* Sr4Te2Br3Cl (Cm): rVV10 frequency of the highest optical mode at Γ in the computed cell 172.8 cm⁻¹, energy of mixing ΔE_mix (reference states: Sr2TeBr2 and Sr2TeCl2, both in space group P-3m1) 3.649 meV/atom
* yttrium silver tin sulfide (YAgSn2S4) (P2/m, no. 10): r²SCAN calculated band-gap energy 0.77 eV
* NiSnF6 (R-3), at 10 GPa: PBEsol+U average volume per atom 10.9 Å^3/atom; vs measured: NiSnF6 (R-3) at ambient pressure: volume 13.18 Å³/atom (diffraction)
* cadmium mercury zinc selenide (Cd2HgZnSe4) (Cm, no. 8): r²SCAN average volume per atom 27.4 Å^3/atom
* BaPbSO6 (P312, no. 149): r²SCAN ΔEf -1.43 eV atom⁻¹
* LaYO3 (lanthanum yttrium oxide) (P-3m1, no. 164): HSE06+BSE RI at 589 nm (incl. excitons) 2.159
* Cu5Ge (R32), +2.4% biaxial strain in the (0001) plane: r2SCAN-L DOS within ~0.2 eV of EF 0.314 states/eV per atom, ΔE vs. the undeformed cell 10.59 meV/atom, average in-plane stress (σxx + σyy)/2 (tensile > 0) 4.846 GPa
* cadmium mercury selenide (CdHgSe2) (I-42d, no. 122): HSE calculated minimum direct band gap 0.646 eV
* FeIr2 intermetallic (P-3m1, no. 164): GGA-PBEsol calculated band-gap energy 0.00 eV
* Al2In2AsBi3 (Pmm2, no. 25): PBEsol+D3(BJ) calculated band-gap energy 0.00 eV
* Rb2K2Sr3CaSb4 (Fmm2, no. 42): GGA-PBEsol calculated band-gap energy 1.23 eV
* TiRuAl2 intermetallic (P4/mmm, no. 123): RPA@r2SCAN ΔEf -0.51 eV atom⁻¹
* Sc8Te7S5 (C2): r²SCAN ⟨d⟩ from the Te site to its 4 NNs 2.899 angstrom
* SbB3P2As2 (P3m1, no. 156), at the lattice parameters of AlB3P2As2: HSE (remark: without LO-TO splitting) maximum zone-center phonon frequency (no LO-TO splitting) 834 cm⁻¹
* CdAl4As4S (R3m), +0.5% biaxial strain in the (10-10) plane: GGA-PBEsol εs 11.4
* SrCaMgPAs (Cmc21, no. 36): r2SCAN+D3(BJ) εs 14.1
* ZrAgAl intermetallic (Amm2, no. 38): r²SCAN average volume per atom 18.6 Å^3/atom
* vanadium aluminum carbide MAX phase (P63/mmc, no. 194), under biaxial strain of -0.5% in the (11-20) plane: HSE lowest zone-center optical phonon frequency (negative if imaginary) 116.9 cm⁻¹
* manganese chromium aluminum boride (MnCrAlB2) (C2/m, no. 12): PET-OMat-S (machine-learned potential) S-wave velocity of the polycrystalline material 4.984 km s⁻¹, θD from elastic constants 783.1 K
* Ba3Ti2Te6 (I4/mmm): GGA-PBEsol S-wave velocity of the polycrystalline material 1.551 km s⁻¹, θD from elastic constants 159.1 K
* V2TeSe3 (P-3m1, no. 164): HSE06+D3(BJ) ΔEf -0.76 eV atom⁻¹
* CoPdCu intermetallic (Imm2, no. 44): GGA-PBEsol net spin moment 0.71 Bohr magnetons per atom
* rubidium potassium selenide (Rb3KSe2) (P-4m2, no. 115): PET-OMat-S (machine-learned potential) lowest zone-center optical phonon frequency (negative if imaginary) 46.24 cm⁻¹, mean κ_lat (T = 300 K) 1.057 W/m-K, lattice thermal conductivity κ⊥ (normal to c) at 300 K 1.092 W/m-K, κph ∥ c at 300 K 0.986 W/m-K, directionally averaged lattice thermal conductivity at 300 K without isotope scattering 1.059 W/m-K
* titanium ruthenium aluminum carbide (Ti6RuAlC4) (P-6m2, no. 187): r²SCAN lattice parameter a 3.048 angstrom, unit-cell parameter c 18.22 angstrom, crystallographic density Dx 5.246 g/cm3, avg. NN distance rNN 2.214 angstrom